formula, symmetry, system, functional, remark, result, lab value
3C-SiC, F-43m, -, AM05, without LO-TO splitting, highest optical phonon frequency at Γ 789 cm-1, "highest zone-centre phonon 797.5 cm⁻¹ (3C (zinc blende), 292 K, FTIR reflectance)"
BiAsS3, R3m, -, r²SCAN+D3(BJ), doubtful: two programs disagree under rVV10, hole effective mass (harmonic mean over directions) 0.617 m0, -
ordered Mg0.5Cd0.5S, P3m1, "(10-10) biaxial strain, ε = +1%", PET-OMAD-S (machine-learned potential), -, atomic volume 23.8 Å³/atom, -
AlZn2NO2, Cmc21, -, GGA-PBEsol, -, cell length a 9.476 angstrom; cell length b 5.530 angstrom; cell parameter along the c axis 5.177 angstrom; density 4.988 g/cc; avg. NN distance rNN 1.866 angstrom, -
In2Ga3As2Bi3, Imm2, -1.5% biaxial strain in the (001) plane, DFT-LDA, -, mean density of states in a window of roughly ±0.2 eV centred on EF 0.112 states/eV per atom, -
Pb2SSe, Pmn21, -, GGA-PBEsol, -, atomic volume 27.1 Å³/atom, -
RuLa2LiO6, C2/m, "-3.6% biaxial strain in (001), no Poisson relaxation", HSE, -, largest local magnetic moment (spin contribution) 2.081 μB; strain energy 32.20 meV per atom; mean in-plane stress σ∥ (positive = tensile) -12.63 GPa, "unstrained RuLa2LiO6 (P21/c): ordered moment 2.2 μB (powder, for Ru, neutron diffraction)"
MoCr4, R-3m, -, PET-OMat-S (machine-learned potential), without LO-TO splitting, highest optical phonon frequency at Γ 290 cm-1, -
MgY2SiSe6, R-3, -, SevenNet-l3i5 (machine-learned potential), -, formation energy per atom -1.17 eV atom⁻¹, -
Al2ZnCo, Cmcm, -, MACE-MPA-0 (machine-learned potential), -, lowest optical phonon frequency at Γ (imaginary shown as negative) 82.01 cm-1, -
Mn2Fe3Co5, P4/mmm, -, AM05, doubtful: it includes the strain energy of another functional's geometry, formation energy per atom 0.03 eV atom⁻¹, -
Ge2H6Zn, P21/c, -, rVV10, -, atomic volume 13.7 Å³/atom, -
Ir2CrTe4, C2/m, -, HSE, -, largest local magnetic moment (spin contribution) 3.743 μB, -
WGaAlO6, P-31c, -, GGA-PBEsol, -, static εr 27.1, -
GaBa2O3Br, P4/nmm, at 9 GPa, revPBE0, -, calculated band gap 4.61 eV, -
In2CoSi2, C2/m, -, r²SCAN, -, calculated band gap 0.00 eV, -
Al7As3Sb4, R3m, -, r²SCAN, -, cell length a 4.220 angstrom; cell parameter along the c axis 72.47 angstrom; density 4.015 g/cc; avg. NN distance rNN 2.550 angstrom, -
ordered In0.6Ga0.4P, P4/mmm, -, r²SCAN, -, cell length a 3.540 angstrom; cell parameter along the c axis 16.60 angstrom; density 5.100 g/cc; avg. NN distance rNN 2.484 angstrom, -
Mo8V, I4/mmm, "(001) biaxial strain, ε = +0.8%", r²SCAN, -, cell length a 9.468 angstrom; cell parameter along the c axis 3.117 angstrom; density 9.728 g/cc; avg. NN distance rNN 2.711 angstrom; shortest V–neighbor distance in the first coordination shell 2.709 angstrom; maximum distance from V to its first-shell neighbors 2.709 angstrom, -
GaAgMgTe3, Cm, -, DFT-LDA, -, calculated band gap 0.00 eV, -
Pd3B2, Imma, -, r²SCAN, -, mean density of states in a window of roughly ±0.2 eV centred on EF 0.269 states/eV per atom, -
RhZrAs, P4/nmm, -, GGA-PBEsol, -, mean density of states in a window of roughly ±0.2 eV centred on EF 0.776 states/eV per atom, -
W3Pd2, I4/mmm, +2% biaxial strain in the (110) plane, DFT-LDA, -, mean density of states in a window of roughly ±0.2 eV centred on EF 0.783 states/eV per atom, -
MoAl6O12, R-3, -, DD-r²SCANH, -, calculated band gap 4.38 eV, -
Sn2Rh, I4/mcm, "(110) biaxial strain, ε = -2%", r²SCAN, -, calculated band gap 0.00 eV, "unstrained Sn2Rh (C16, I4/mcm): band gap 0 eV (a metal, no gap)"
beta-oxygen (O), -, "+2% biaxial strain in (0001), no Poisson relaxation", r²SCAN+D3(BJ)+SOC, -, largest local magnetic moment (spin contribution) 0.832 μB; maximum magnitude of the site-projected orbital moment 0.000 μB, -
Sc4P3S, Cmmm, "(100) biaxial strain, ε = +0.8%", SevenNet-0 (machine-learned potential), -, strain energy 1.153 meV per atom; mean in-plane stress σ∥ (positive = tensile) 1.221 GPa, -
C12H4I4O2S4, P-1, at 4.5 GPa, rVV10, -, lowest optical phonon frequency at Γ (imaginary shown as negative) 51.15 cm-1, -
Mg2SiGeO6, P1, -, HSE06@PBE, -, calculated lowest direct band-gap energy E_dir 2.514 eV, -
rock-salt HgTe, Fm-3m, -, GGA-PBEsol, -, mean density of states in a window of roughly ±0.2 eV centred on EF 0.563 states/eV per atom; Fermi-surface average of vF 8.803 10⁵ m/s, -
C10H4N2S2, P21/c, -, HSE06+D3(BJ), -, me* 2.27 m0, -
Sn3TiS4Se4, Pm, -, r²SCAN+rVV10, -, density 4.867 g/cc; avg. NN distance rNN 2.572 angstrom; cell length a 6.451 angstrom; cell length b 3.682 angstrom; cell parameter along the c axis 12.18 angstrom; β angle of the conventional unit cell 90.37 °, -